{"compound": "Co4NiPtGa6", "space_group": "I4/mmm", "system": "at 10 GPa", "method": "PBEsol", "mean atomic volume [Å3/atom]": 11.6}
{"compound": "tetragonal SrPtSn2Si", "space_group": "I4mm, no. 107", "method": "HISS", "mean atomic volume [Å3/atom]": 23.0}
{"compound": "tetragonal TiNi4Al5", "space_group": "P4/mmm, no. 123", "method": "rSCAN", "mean atomic volume [Å3/atom]": 12.5}
{"compound": "copper", "method": "LDA", "mean atomic volume [Å3/atom]": 10.9, "experiment": "volume = 11.60 Å³/atom (diffraction)"}
{"compound": "orthorhombic CdHOF", "space_group": "Pmn21, no. 31", "method": "r²SCAN+D3(BJ)", "mean atomic volume [Å3/atom]": 11.4}
{"compound": "rhombohedral Sr4N2HCl", "space_group": "R-3m, no. 166", "method": "PBE0", "mean atomic volume [Å3/atom]": 21.4}
{"compound": "hexagonal Ti2RhPtGa2", "space_group": "P-6m2, no. 187", "system": "biaxial ε∥ = +2.4%, (0001) plane", "method": "r2SCAN", "mean atomic volume [Å3/atom]": 15.2}
{"compound": "monoclinic VTaNbC3", "space_group": "C2, no. 5", "method": "MACE-MPA-0 (machine-learned potential)", "mean atomic volume [Å3/atom]": 10.6}
{"compound": "monoclinic Cd4Zn2SeS3Te2", "space_group": "C2, no. 5", "system": "biaxial ε∥ = -1.5%, (001) plane", "method": "MACE-MPA-0 (machine-learned potential)", "mean atomic volume [Å3/atom]": 27.4}
{"compound": "hexagonal titanium phosphide", "space_group": "P-6m2, no. 187", "method": "r2SCAN", "mean atomic volume [Å3/atom]": 15.8}
{"compound": "trigonal CsTiO6Cl", "space_group": "P312, no. 149", "system": "biaxial ε∥ = +2.4%, (0001) plane", "method": "r²SCAN-L", "mean atomic volume [Å3/atom]": 16.1}
{"compound": "trigonal NbTaCN", "space_group": "P31m, no. 157", "method": "r2SCAN", "mean atomic volume [Å3/atom]": 11.8}
{"compound": "tetragonal cupric oxide", "space_group": "P42/mmc, no. 131", "method": "MS-B86bl", "mean atomic volume [Å3/atom]": 11.1, "experiment": "CuO (C2/c): volume = 10.13 Å³/atom (diffraction)"}
{"compound": "rhombohedral B7N2P4As", "space_group": "R3m, no. 160", "method": "PET-OMat-S (machine-learned potential)", "mean atomic volume [Å3/atom]": 10.4}
{"compound": "Y2S3", "space_group": "C2/m", "method": "PET-OMat-S (machine-learned potential)", "mean atomic volume [Å3/atom]": 26.0, "experiment": "Y2S3 (P21/m): volume = 23.57 Å³/atom (293 K, diffraction)"}
{"compound": "tetragonal RhCu7", "space_group": "P4/mmm, no. 123", "method": "PET-OMAD-S (machine-learned potential)", "mean atomic volume [Å3/atom]": 11.6}